Co3Fe4Ni (Im-3m) by DFT-PBEsol → magnetic moment 2.1 Bohr magnetons per atom
Ag2AlInTe4 (I-4) by DFT-PBEsol → average electron effective mass 0.06 mₑ
Cr2KNaSe4 (C2/m), ferromagnetic by WC (remark: doubtful) → hole effective mass (harmonic mean over directions) 2.341 mₑ
RbAgCl2 (P-3m1) by SevenNet-l3i5 (machine-learned potential) → lowest zone-centre optic mode frequency (negative when imaginary) 36.89 cm^-1
CsHgIBr2 (P4/mmm) by DFT-PBE → calculated VBM–CBM gap 0.0 eV
Ga3NPAs (P3m1) by DFT-r2SCAN → mean atomic volume 18 Å³/atom
MgAl (R-3m), -2% uniaxial strain along [1-100] by MEAM (force field) → mean atomic volume 20 Å³/atom
CNTh (C2/m), (100) in-plane biaxial strain of +2%, no out-of-plane cell relaxation by DFT-r2SCAN → average nearest-neighbour interatomic distance 1.994 angstrom, d_min(C–first shell) 1.255 angstrom, d_max from C to its first coordination shell 1.255 angstrom
delafossite silver indium oxide (R-3m) by SevenNet-0 (machine-learned potential) → mean atomic volume 15 Å³/atom; vs experimental value: volume = 14.63 Å³/atom (diffraction)
CHf4N3 (Cmmm) by DFT-PBEsol → mean atomic volume 12 Å³/atom
BGaNP (P3m1), 2 GPa by SCAN → D(E) averaged from about 0.2 eV below to about 0.2 eV above E_F 0.152 states/eV per atom, mean carrier speed at the Fermi energy 12.11 10⁵ m/s
GeO6Si2 (C2), +1.5% biaxial strain parallel to (001) by PET-OMat-S (machine-learned potential) → mean atomic volume 14 Å³/atom